r2SCAN predicts that LaCuO3 (Pbcm) has a cell volume per atom of 13.9 Å³ per atom. As measured, LaCuO3 (P4/mmm) has a volume of 11.59 Å³/atom (diffraction).